Computed values

DFT (PBEsol) gives the Zr-Ni-Al compound Zr₂NiAl in Pmm2 a transverse speed of sound in a polycrystal of 2.070 km/s and an elastic Debye temperature of 268.0 K. PET-OMat-S (machine-learned potential) predicts that Ti4Pd3PtGe4 in P-43m has a transverse speed of sound in a polycrystal of 2.671 km/s and an elastic Debye temperature of 341.8 K. hybrid DFT (HSE06) predicts that HfZrPd2 in Pmmm has a transverse speed of sound in a polycrystal of 1.695 km/s and an elastic Debye temperature of 215.9 K. DFT (PBEsol) predicts that the Li-Pd-Ni compound LiPd₂Ni₉ in P-3m1 has a transverse speed of sound in a polycrystal of 3.149 km/s and an elastic Debye temperature of 467.8 K. DFT (r2SCAN) gives Cs₂Rb₂TlBr₅ (cesium rubidium thallium bromide) in C2 a transverse speed of sound in a polycrystal of 1.220 km/s and an elastic Debye temperature of 115.3 K. DFT (PBEsol) gives NiCu₂SiS₄ in I-42m (remark: not the ground state) a transverse speed of sound in a polycrystal of 2.659 km/s and an elastic Debye temperature of 349.0 K. MACE-MPA-0+D3(BJ) (machine-learned potential) gives Ca₃PbGa₄O₁₀ (calcium lead gallium oxide) in P1 a transverse speed of sound in a polycrystal of 3.129 km/s and an elastic Debye temperature of 446.7 K. DFT (PBEsol) predicts that SnHgZnGeP₄ in I-4 has a transverse speed of sound in a polycrystal of 2.712 km/s and an elastic Debye temperature of 319.9 K. PET-OMAD-S (machine-learned potential) gives Cu2TlBSe4 in I-4 a transverse speed of sound in a polycrystal of 2.036 km/s and an elastic Debye temperature of 247.8 K. PET-OMat-S (machine-learned potential) gives Fe2Rh6AlGa3 in I4mm a transverse speed of sound in a polycrystal of 2.757 km/s and an elastic Debye temperature of 383.7 K. DFT (PBEsol) predicts that the Zn-Co-In compound ZnCo₂In in P4/mmm has a transverse speed of sound in a polycrystal of 2.868 km/s and an elastic Debye temperature of 405.9 K. GFN1-xTB (tight binding) predicts that B5P2As2Sb in R3m has a transverse speed of sound in a polycrystal of 4.941 km/s and an elastic Debye temperature of 685.1 K. DFT (PBEsol) predicts that Ga2O3 in R3m has a transverse speed of sound in a polycrystal of 3.563 km/s and an elastic Debye temperature of 547.1 K. Experiment gives Ga2O3 (C2/m) a Debye temperature of 562 K (single crystal, from elastic constants measured by resonant ultrasound spectroscopy). PET-MAD-S 1.6 (machine-learned potential) gives GaAl₂Cd₃Sb₃Te₃ in Cm a transverse speed of sound in a polycrystal of 1.974 km/s and an elastic Debye temperature of 206.5 K. DFT (PBEsol) gives scandium orthoniobate in P2₁/c a transverse speed of sound in a polycrystal of 4.492 km/s and an elastic Debye temperature of 656.1 K. DFT (PBEsol) gives HfPd2Mn in I4/mmm a transverse speed of sound in a polycrystal of 2.409 km/s and an elastic Debye temperature of 322.5 K.